- Mn2V3O8 (P63, no. 173), double counting: following, bands: pbesol, kelvin: 600: PBEsol+DMFT at 600 K magnetic ions' share of the states at the poorer edge of the gap by DMFT, taken as 0 if there is no gap or a wide band sets it 0.00 %
- spinel MnFe2O4 (Fd-3m, no. 227): PBEsol+DMFT at 600 K magnetic ions' share of the states at the poorer edge of the gap by DMFT, taken as 0 if there is no gap or a wide band sets it 44 %
- ordered Mg0.25Cd0.5Zn0.25Te (I-4, no. 82): HSE06+D3 volume 32 Å³/atom
- beta-AgVO3 (Cm): the RPA on the volume (on r²SCAN's orbitals) volume by the RPA 12.63 Å³ per atom; vs experiment: AgVO3 (C2/c): volume = 14.08 Å³/atom (diffraction)
- InAsTe (Pnma): a photovoltaic cell's simulation (drift-diffusion, with HSE06's gap and AMSET on r²SCAN's bands) cell efficiency under the laser at 638 nm 9.5 %, fill factor under the laser at 638 nm 64 %, short-circuit current per watt under the laser at 638 nm 496 mA/W, open-circuit voltage under the laser at 638 nm 0.30 V
- MnCo (P4/mmm): r2SCAN meta-GGA bulk modulus 148 GPa
- LiV(PO4)(OH) (P-1): PBEsol+U+V (each end's U and V by linear response) mean voltage for removing all the Li, by PBEsol+U+V 4.19 V
- Si2N3H (Cmc21), (110) surface: r2SCAN meta-GGA ionization energy 6.7 eV
- NaYO2 (C2/c, no. 15): HSE06 hybrid DFT calculated least direct gap 5.93 eV, calculated band gap with spin-orbit coupling 5.90 eV, density 4.40 g/cm³, energy above competing phases -116 meV/atom
- Be2SiO4 (R-3, no. 148): r²SCAN+rVV10 bulk modulus 193 GPa; vs experiment: bulk modulus = 201 GPa (phenakite, single crystal, isothermal, single-crystal XRD compression)
- NdCr4Al8 (I4/mmm, no. 139): r2SCAN meta-GGA density 4.38 g/cm³, energy above competing phases 4 meV/atom, states at Fermi level 0.27 per eV per atom
- (1 2 0)-oriented SrCa3Pt surface (Cmmm, no. 65): r2SCAN meta-GGA surface energy 0.5 J/m2